Simulation summary

Formula, Symmetry, System, Functional, Result, observed
Al4 C4 Th1, I4, -, r2SCAN, calculated direct gap E_g^dir 0.63 eV, -
N4 O4 Si5 (110) surface, Pca21, -, r2SCAN, IP 6.53 eV, -
AgCuMgSiTe4, I-4, -, HSE06, calculated E_g 1.72 eV, -
O2 Rb1 Sc1, P63/mmc, -, r2SCAN+rVV10, formation energy -3.01 eV atom⁻¹, -
Cu1 O16 S2 Sb6, P-1, -, r2SCAN+U+rVV10, V/N 14.5 A^3/atom, "volume = 14.58 Å³/atom (293 K, diffraction)"
Cu1 Ge2 N3, Cmc21, C(N), "the study of a defect (r2SCAN, against HSE06's band edges)", ΔE_f of the defect at midgap under optimal growth conditions for its formation 1.85 eV, -
La2Ni2Se, R-3m, (01-15) surface, r2SCAN, electron work function 2.90 eV, -
Ti2TcFe, R-3m, (01-18) surface, r2SCAN, surface energy 2.50 J/m^2, -
NiZr3Te6, P-31m, -, r2SCAN, bulk modulus B 48 GPa, -
K1 Li1 O1, P4/nmm, -, HSE06, calculated direct gap E_g^dir 4.85 eV, -
Na1 O6 Sb1 Sr3 (11-1) surface, C2/c, -, r2SCAN, surface energy 0.69 J/m^2, -
CuMo3Te4, P-1, "(100) surface, slab: large", r2SCAN, r²SCAN ΔE_ads(H) 0.45 eV; r²SCAN ΔE_ads(S) 0.20 eV; difference in adsorption energies (H minus S) at the r²SCAN level 0.26 eV, -